First-principles data

## MoPt2-type VPt2 [Immm]
SCAN results
lattice constant a: 2.699 Å
lattice constant b: 3.808 Å
lattice constant c: 8.295 Å
experiment: a = 2.73, b = 3.8, c = 8.323 Å (diffraction, on the paper's own axes)

## layered LiCoO2 [R-3m, #166]
BEEF-vdW results
lattice constant a: 2.860 Å
lattice constant c: 14.069 Å
experiment: a = 2.816, c = 14.016 Å (powder, cathode from discharged cell, before storage, X-ray diffraction)